Nb3Cr2 (P4/mmm) / PET-OMat-S (machine-learned potential) / C44 16.66 GPa / ν_VRH 0.420 / aggregate compressional wave velocity VP 5.371 km s⁻¹ / transverse acoustic velocity vT in polycrystalline form 1.990 km s⁻¹ / ΘD (elastic) 268.9 K
MgZn2SSe2 (Imm2, no. 44) / HSE06 / bulk elastic modulus 61 GPa
argon (Fm-3m, no. 225), at 4.5 GPa / Hartree-Fock / theoretical bandgap 19.0 eV; vs experiment: Ar (solid) at ambient pressure: band gap 14.2 eV (direct)
C10H4Cl2N4Se4 (P21/c, no. 14), on the lattice of C10H4Cl2N4S4 / r2SCAN+D3(BJ) / electron effective mass m* 0.68 mₑ
barium fluorosilicate (Fm-3m, no. 225) / PBEsol / low-frequency dielectric constant 5
ordered Mg0.2Zn0.8S0.8Te0.2 (I-4m2, no. 119) / MACE-MPA-0 (machine-learned potential) / lowest Γ-point phonon frequency excluding acoustic modes (imaginary reported as negative) 40.50 cm⁻¹
MgPbMo2O8 (I-4, no. 82) / r²SCAN / formation enthalpy -2.2 eV/atom
delta-potassium hexafluoroaluminate, -1% biaxial strain in the (001) plane / SevenNet-l3i5 (machine-learned potential) / cell volume per atom 16 Å3/atom
ZrMo3Se6Te2 (P3m1, no. 156) / HSE06 / electronic density of states near the Fermi level (within about 0.4 eV) 0.270 states/eV per atom
ordered GeS0.4Se1.6 (C2/m, no. 12), on the lattice of Sn5S2Se8 / HSE06 / theoretical Eg (direct) 0.726 eV
W2N3I3 (Pm, no. 6), on the lattice of U2N3I3 / r2SCAN+rVV10 / theoretical Eg (direct) 0.713 eV
ZnGeP2 (Pmn21) / PBEsol / cell volume per atom 20 Å3/atom; vs experiment: ZnGeP2 (I-42d): volume 20.05 Å³/atom (diffraction)
ZrTa3Pt2Ge4 (P1, no. 1), P1 order with 44% unlike pairs / PET-OMAD-S (machine-learned potential) / energy relative to the Cm ordering -0.448 meV atom⁻¹
Lu2NbVO8 (C2, no. 5), at 4.5 GPa / LDA / theoretical bandgap 2.5 eV
BaCaRuBO6 (F-43m) / rVV10 (remark: not the ground state) / cell volume per atom 11 Å3/atom
ordered Sn0.5Si0.375Ge0.125 (P3m1, no. 156), +0.75% biaxial strain in the (0001) plane / HSE06 / theoretical bandgap 0.7 eV
Ag3Ga2BiSe6 (C2/m, no. 12) / r²SCAN / electronic density of states near the Fermi level (within about 0.4 eV) 0.102 states/eV per atom
NiCu4Ag4 (I4/mmm, no. 139) / r²SCAN / formation enthalpy 0.2 eV/atom
NaLaCu2I6 (R-3) / PET-OMat-S (machine-learned potential) / cell volume per atom 40 Å3/atom
TiIr2Ni (I-4m2, no. 119) / r²SCAN / cell volume per atom 14 Å3/atom
Hg2Zn4S3Se3 (P3m1, no. 156) / MACE-MPA-0+D3(BJ) (machine-learned potential) / C44 16.33 GPa / ν_VRH 0.352 / aggregate compressional wave velocity VP 3.914 km s⁻¹ / transverse acoustic velocity vT in polycrystalline form 1.869 km s⁻¹ / ΘD (elastic) 219.4 K
KIrSe2 (P-3m1, no. 164) / PBEsol / ΘD (elastic) 257.2 K
Ag5FCl4 (I4/mmm, no. 139) / GFN1-xTB (tight binding) (remark: without LO-TO splitting) / highest-frequency Γ mode without LO–TO splitting 266 cm⁻¹
Pd2AlPb3 (Fmm2, no. 42) / PBEsol / ΘD (elastic) 188.2 K
CoNiGe2Si2 (R3m, no. 160), +2% biaxial strain in the (0001) plane / rMS-RPBEl / electronic density of states near the Fermi level (within about 0.2 eV) 0.221 states/eV per atom
ZrTi3S8 (P2/m) / HSE06+D3 / theoretical bandgap 0.8 eV
Ta3W2Co (Cmmm, no. 65) / PBEsol / formation enthalpy -0.1 eV/atom
Sn5Se4Te (Immm) / PBEsol / cell volume per atom 27 Å3/atom
CoCu3Ni4 (P4/mmm, no. 123) / r²SCAN / density 9.253 g/cc / average nearest-neighbor distance 2.470 Å / a-axis length 2.487 Å / unit-cell parameter c 14.05 Å / ⟨dNN⟩ (Cu site, 12-fold coordination) 2.496 Å
RhGa2O6 (Pnnm) / PET-OMat-S (machine-learned potential) / Voigt–Reuss–Hill shear modulus 55.32 GPa / polycrystalline Young's modulus (Hill) 143.2 GPa / ν_VRH 0.294 / aggregate compressional wave velocity VP 5.808 km s⁻¹ / transverse acoustic velocity vT in polycrystalline form 3.136 km s⁻¹ / ΘD (elastic) 467.2 K
VMoS2Se2 (R3m, no. 160), -2.4% biaxial strain in the (0001) plane, other dimensions held / PBEsol+DMFT / maximum dynamically screened moment of a d shell in the paramagnetic state 0.453 Bohr magnetons / max. d-shell μ_inst 1.829 Bohr magnetons / quasiparticle mass enhancement factor m*/mb 1.425
rhenium hexafluoride (R-3, no. 148) / PBEsol+SOC / highest spin magnetic moment among all atomic sites 0.494 Bohr magnetons / maximum absolute m_orb over all atomic sites 0.184 Bohr magnetons